Computed values

1. AlCo3Sc2 in P63/mmc, No. 194, (10-10) face, 13.0-Å-thick slab: r2SCAN meta-GGA net magnetic moment μ 0.53 μB per atom
2. C2Hf2MoN in Imm2, No. 44: DFT (PBEsol) atomic volume 11.3 Å^3/atom
3. LaAuSn in F-43m, (110) surface, 4.9 Å film: DFT (PBEsol) calculated minimum vertical band gap 0.416 eV
4. RuTa3W2 in P4/mmm, No. 123, (101) face, 12.1-Å-thick slab: HISS+SOC (remark: doubtful: it includes the strain energy of another functional's geometry) surface energy σ 3.79 J/m2
5. CaFeTeO6 in P312, neutral H interstitial, 27-atom cell, from the pure elements: LAK (remark: doubtful: it includes the strain energy of another functional's geometry) formation enthalpy 0.41 eV
6. Mn2Si2Y in I4/mmm, No. 139, (100) face, 3.8-Å-thick slab: HSE12 net magnetic moment μ 1.59 μB per atom
7. GeSb4SnTe8 in C2/m, No. 12, 2D form, 1-layer slab: DFT-LDA electron effective mass 0.10 mₑ
8. YbTaO4 in P2/c, (010) surface, 10.7 Å film: SevenNet-0+D3(BJ) (machine-learned potential) surface energy σ 0.77 J/m2
9. Zr3MoRu2Si3 in Cm, Ta substituting for Zr (site 1 of 2), 1 in 9: DFT (PBEsol) substitutional energy 0.68 eV
10. BIrNSr in P4/nmm, No. 129, O_N center, 1 in every 8 substituted: DFT (PBEsol) substitutional energy -3.87 eV
11. HfNiSi2 in P4/nmm, No. 129, Fe_Ni center, 1 in every 8 substituted: HSE06 hybrid DFT substitutional energy 1.19 eV
12. KBrF6 in R-3m, (11-20) surface, 7.7 Å film: HSE06 hybrid DFT calculated minimum vertical band gap 5.435 eV
13. C3InTa4 in P63/mmc, No. 194, Pb_In center, 25% Pb substitution: AM05 D(E) averaged from about 0.4 eV below to about 0.4 eV above E_F 0.295 states/eV per atom
14. InSn2Y2 in P4/mbm, No. 127, (100) face, 3.9-Å-thick slab: HSE06 hybrid DFT calculated electronic band gap 0.00 eV
15. Ba3Sn2O7 in P2/m, Na substituting for Ba (8-fold site), 1 in 6: DFT (PBEsol) (remark: doubtful: it relaxed to a cell whose proportions differ from the given one's by over 8%) M_tot per cell 1 μ_B, largest on-site spin moment 0.201 μ_B
16. Ca4NSb2 in I4/mmm, No. 139, (100) face, 4.7-Å-thick slab: HSE06 hybrid DFT (remark: doubtful) D(E) averaged from about 0.2 eV below to about 0.2 eV above E_F 0.700 states/eV per atom
17. AlBaNbO5 in C2/c, No. 15: SevenNet-0 (machine-learned potential) bulk modulus B 118 GPa
18. K2HOBr in P21/m, (100) surface, 12.6 Å film: SCAN electron affinity (EA) 0.73 eV
19. AsMgPd2 in Cmcm, No. 63, (100) face, 8.3-Å-thick slab: mBEEF (remark: doubtful: it includes the strain energy of another functional's geometry) surface energy σ 0.95 J/m2
20. Ge2SSe in P21/c, No. 14, 2D form, 1-layer slab: GW (G0W0@r2SCAN) calculated electronic band gap 2.36 eV [expt.: bulk Ge2SSe (alloy, Pnma): band gap = 1.38 eV (polarised absorption and photoreflectance)]
21. Rh3Sn4, (100) film, about 12 Å thick: WC workfunction 4.03 eV
22. HfO7Sc2Si in Cm, No. 8, neutral v_Hf center, 44 atoms per supercell, pure elements as reference: DFT (PBEsol) formation enthalpy 16.89 eV
23. Y5InTe4 in I4/m: r2SCAN meta-GGA a-axis lattice constant 9.804 Å, unit cell dimension c 6.175 Å, density 5.985 g/cm³, average nearest-neighbor distance 3.041 Å, smallest interatomic separation 2.992 Å
24. AlCoRhTi in I-4m2, No. 119: HSE06 hybrid DFT atomic volume 13.4 Å^3/atom